| formula | space group | case | expt. | method | calculated electronic band gap [eV] |
|---|---|---|---|---|---|
| HfSnS4 | - | two-dimensional (2D) nanosheet, uniaxial Δa/a_0 = +1.5%, with a the shortest lattice vector | - | LDA | 0.28 |
| tetragonal lead titanate | P4mm | - | - | GW (G0W0@PBE) | 3.23 |
| rhombohedral MgO2 (magnesium peroxide) | R-3m | - | MgO2 (Pa-3): optical gap = 4.41 eV (nanostructure, UV-Vis absorption) | RPBE | 2.27 |
| S2SiO6 | P21/c | on the lattice of Se2SiO6 | - | HSE06@PBE | 6.85 |